Simulation summary

Task: estimate the PET-OMat-S (machine-learned potential) result for Co$_{5}$Pt$_{2}$Cu (No. 156).
Answer: wavenumber of the lowest-lying optical phonon at the Brillouin zone centre (negative if imaginary) 43.19 cm^-1

Task: estimate the GGA-PBE result for SrTiO$_{3}$ (No. 74) (-2.4% biaxial strain in the (001) plane).
Answer: wavenumber of the lowest-lying optical phonon at the Brillouin zone centre (negative if imaginary) -117.9 cm^-1, ε$_{∞}$ (isotropic average) 6.322 and static refractive index n(0) averaged over directions 2.514
When unstrained SrTiO3 (perovskite, Pm-3m) is measured, the electronic permittivity is 5.2. When unstrained SrTiO3 (phase not stated) is measured, the refractive index is 2.38 (4.2 to 300 K).

Q: What does GGA-PBE give for MgZnO$_{2}$ (No. 122)?
A: The wavenumber of the lowest-lying optical phonon at the Brillouin zone centre (negative if imaginary) is 146.9 cm^-1 and the ε$_{∞}$ (isotropic average) is 3.735.

Q: What does PBE+D4 give for gray As (R-3m) (+2.4% uniaxial strain along [1-100], other dimensions held)?
A: The wavenumber of the lowest-lying optical phonon at the Brillouin zone centre (negative if imaginary) is 150.0 cm^-1.

Q: What does SevenNet-0 (machine-learned potential) give for LaSnRuTiO$_{6}$ (No. 216)?
A: The wavenumber of the lowest-lying optical phonon at the Brillouin zone centre (negative if imaginary) is -199.6 cm^-1.

Task: estimate the DFT-LDA result for tetradymite-type Sb2SeTe2 (R-3m) (-1% biaxial strain in the (0001) plane).
Answer: wavenumber of the lowest-lying optical phonon at the Brillouin zone centre (negative if imaginary) 50.73 cm^-1

Task: estimate the PET-MAD-S 1.6 (machine-learned potential) result for WCrO6 (Pmm2) (remark: doubtful: it relaxed to a cell whose proportions differ from the given one's by over 8%).
Answer: wavenumber of the lowest-lying optical phonon at the Brillouin zone centre (negative if imaginary) -515.7 cm^-1

Task: estimate the PET-OMat-S (machine-learned potential) result for Hf$_{3}$ZrN$_{4}$ (No. 139).
Answer: wavenumber of the lowest-lying optical phonon at the Brillouin zone centre (negative if imaginary) 99.02 cm^-1

Task: estimate the PET-OMat-S (machine-learned potential) result for Mo$_{2}$PtNi (No. 47).
Answer: wavenumber of the lowest-lying optical phonon at the Brillouin zone centre (negative if imaginary) 110.5 cm^-1

Task: estimate the PET-OMat-S (machine-learned potential) result for WP (No. 187).
Answer: wavenumber of the lowest-lying optical phonon at the Brillouin zone centre (negative if imaginary) 356.4 cm^-1

Q: What does GFN1-xTB (tight binding) give for Ge$_{3}$Si (No. 12) (-2% biaxial strain in the (001) plane)?
A: The wavenumber of the lowest-lying optical phonon at the Brillouin zone centre (negative if imaginary) is 46.45 cm^-1.

Q: What does DFT-LDA give for Ba$_{2}$HfZrO$_{6}$ (No. 225) (on the lattice of Ba2ZrTiO6)?
A: The wavenumber of the lowest-lying optical phonon at the Brillouin zone centre (negative if imaginary) is -83.67 cm^-1.

Q: What does GGA-PBEsol give for RuNbO$_{4}$ (No. 119)?
A: The wavenumber of the lowest-lying optical phonon at the Brillouin zone centre (negative if imaginary) is -135.6 cm^-1.

Q: What does r2SCAN+rVV10 give for CrF$_{2}$ (No. 14) (+1.2% biaxial strain in the (100) plane)?
A: The wavenumber of the lowest-lying optical phonon at the Brillouin zone centre (negative if imaginary) is 43.84 cm^-1.

Q: What does GGA-PBE give for CuAu-ordered GaAlN$_{2}$ (No. 115) (-1.5% biaxial strain in the (110) plane, other dimensions held)?
A: The wavenumber of the lowest-lying optical phonon at the Brillouin zone centre (negative if imaginary) is 251.8 cm^-1 and the ε$_{∞}$ (isotropic average) is 5.124.
Experimentally, Al0.5Ga0.5N (alloy, P63mc) has an electronic permittivity of 4.4 (film, in the basal plane, infrared ellipsometry).

Q: What does SevenNet-l3i5 (machine-learned potential) give for Sc$_{2}$YN$_{3}$ (No. 139)?
A: The wavenumber of the lowest-lying optical phonon at the Brillouin zone centre (negative if imaginary) is 166.3 cm^-1.

Q: What does PET-OMat-S (machine-learned potential) give for Al$_{2}$PN (No. 160)?
A: The wavenumber of the lowest-lying optical phonon at the Brillouin zone centre (negative if imaginary) is 156.6 cm^-1.

Task: estimate the GGA-PBE result for Al$_{2}$PAs (No. 160) (-1.5% uniaxial strain along [0001]).
Answer: wavenumber of the lowest-lying optical phonon at the Brillouin zone centre (negative if imaginary) 87.94 cm^-1, ε$_{∞}$ (isotropic average) 8.761, static refractive index n(0) averaged over directions 2.960 and birefringence (n$_{e}$ − n$_{o}$) -0.024

Task: estimate the r2SCAN meta-GGA result for hexagonal close-packed La.
Answer: wavenumber of the lowest-lying optical phonon at the Brillouin zone centre (negative if imaginary) 36.55 cm^-1

Q: What does DFT-LDA give for AlBSb$_{2}$ (No. 160)?
A: The wavenumber of the lowest-lying optical phonon at the Brillouin zone centre (negative if imaginary) is 58.50 cm^-1.

Task: estimate the GGA-PBE result for YSc (No. 187) (+2.4% biaxial strain in the (0001) plane).
Answer: wavenumber of the lowest-lying optical phonon at the Brillouin zone centre (negative if imaginary) 115.7 cm^-1

Task: estimate the MACE-MPA-0 (machine-learned potential) result for LaTiAl2O6 (P4/nbm).
Answer: wavenumber of the lowest-lying optical phonon at the Brillouin zone centre (negative if imaginary) -291.9 cm^-1

Task: estimate the GGA-PBE result for 2H-InAs (+1.5% biaxial strain in the (0001) plane).
Answer: wavenumber of the lowest-lying optical phonon at the Brillouin zone centre (negative if imaginary) 39.74 cm^-1

Task: estimate the PET-OMAD-S (machine-learned potential) result for MgCd$_{2}$ZnTe$_{4}$ (No. 6).
Answer: wavenumber of the lowest-lying optical phonon at the Brillouin zone centre (negative if imaginary) 29.10 cm^-1